{"formula": "RbBeCl3", "sg": "Cmc2_1", "case": "ε_[001] = +2.4%, uniaxial", "xc": "r2SCAN+D3(BJ)", "volume [Å³/atom]": 25.8}
{"formula": "hexagonal Fe3Sn", "xc": "r²SCAN", "volume [Å³/atom]": 14.2, "lab value": "volume 13.98 Å³/atom (diffraction)"}
{"formula": "Na3LiSr2Se4", "sg": "Cm", "xc": "PET-MAD-S 1.6 (machine-learned potential)", "volume [Å³/atom]": 26.7}
{"formula": "Ba2InO4", "sg": "I4/mmm", "xc": "PBEsol", "volume [Å³/atom]": 16.6}
{"formula": "CaSe", "sg": "F-43m", "xc": "PBEsol", "volume [Å³/atom]": 34.5}
{"formula": "Cs2GaCl5", "sg": "I4mm", "xc": "PBEsol", "volume [Å³/atom]": 33.3}
{"formula": "Hg4STe3", "sg": "Pmm2", "xc": "PET-MAD-S 1.6 (machine-learned potential)", "volume [Å³/atom]": 33.0}
{"formula": "GaAlB2N4", "sg": "Amm2", "case": "(001) in-plane biaxial strain of -0.75%", "xc": "r²SCAN", "volume [Å³/atom]": 8.2}